Computed values

With PBE+D3(BJ), we obtain for a two-dimensional structure of NbSe$_2$ (180°-twisted bilayer with Se in the hollow position) a work function of 5.56 eV. Calculations on a two-dimensional structure of WSSe (bilayer, parallel stacking, Se over W) with r2SCAN+rVV10 (remark: doubtful) yield an ionization potential (IP) of 5.90 eV. With DFT (PBE), we obtain for Zn$_2$NiPt (No. 47) an atomic volume of 13.4 Å³ per atom. Calculations on AgCoBa$_2$As$_2$ (No. 25) with DFT (PBEsol) yield a lattice parameter a of 4.269 angstrom, a cell length b of 4.749 angstrom, a lattice constant c of 7.498 angstrom, a mass density of 6.460 g/cm³, a mean nearest-neighbour (NN) spacing of 2.716 angstrom and an average distance from Ba to its 12 nearest neighbors of 3.437 angstrom. In experiments on WS2 (P63/mmc), the bulk modulus is 61 GPa. Calculations on WS$_2$ (No. 194) with DFT-LDA yield a bulk elastic modulus of 64 GPa. Calculations on MgZnTe2 (P3m1) with PET-OMAD-S (machine-learned potential) yield an atomic volume of 30.6 Å³ per atom. With LDA+SOC, we obtain for Mo$_4$NbTaTi$_2$ (No. 10) (m/n superlattice, m = 1, n = 1) (remark: doubtful: it includes the strain energy of another functional's geometry) a formation enthalpy of -0.07 eV per atom. With SCAN, we obtain for PbAg (No. 123) (m/n superlattice, m = 1, n = 1) a formation enthalpy of 0.11 eV per atom. Calculations on PdNiPt$_2$Ge$_2$Si$_2$ (No. 6) (m/n superlattice, m = 1, n = 1) with MACE-MPA-0 (machine-learned potential) yield a formation enthalpy of -0.51 eV per atom. With PET-OMAD-S (machine-learned potential), we obtain for TaSiC$_2$ (No. 186) an atomic volume of 12.2 Å³ per atom. Calculations on YHO2 (P21/m) with DFT (PBE) (remark: doubtful: it includes the strain energy of another functional's geometry) yield a formation enthalpy of -2.66 eV per atom. When AuTi (Pm-3m) is measured, the volume is 17.23 Å³/atom (diffraction). Calculations on AuTi (No. 164) (m/n superlattice, m = 2, n = 2) with MACE-MPA-0 (machine-learned potential) yield an atomic volume of 17.8 Å³ per atom.